SevenNet-0 (machine-learned potential) gives MnP-type PdGe [Pnma] an atomic volume of 17 A^3/atom. When it is measured, the volume is 15.75 Å³/atom (diffraction).

LDA gives Ag an atomic volume of 16 A^3/atom. Experimentally, Ag (Fm-3m) has a volume of 17.05 Å³/atom (293 K, diffraction).

PBEsol gives Ta2WMoN4 [Cm, monoclinic] an atomic volume of 12 A^3/atom.

PBEsol predicts that PdCo2S4 [Fd-3m, cubic] has an atomic volume of 15 A^3/atom.

PBE predicts that In4AlSb5 [I-4] has an atomic volume of 35 A^3/atom.

PET-OMat-S (machine-learned potential) predicts that Al5InGa2N6As2 [Imm2] has an atomic volume of 14 A^3/atom.

PET-OMat-S (machine-learned potential) gives SiO2 [Pna2_1, orthorhombic] an atomic volume of 16 A^3/atom. In experiments on SiO2 (P3221), the volume is 12.56 Å³/atom (298 K, diffraction).

r2SCAN gives Zr3TiN2 [Amm2, orthorhombic] an atomic volume of 15 A^3/atom.

MEAM (force field) predicts that D019 Mg3Al has an atomic volume of 21 A^3/atom.

r2SCAN predicts that GeSnO4 [Cmmm, orthorhombic] has an atomic volume of 11 A^3/atom.

PBE predicts that SnSiC2 [R3m, rhombohedral] has an atomic volume of 13 A^3/atom.

PBEsol gives MnFeO3 [R3c, rhombohedral] (remark: not the ground state) an atomic volume of 10 A^3/atom.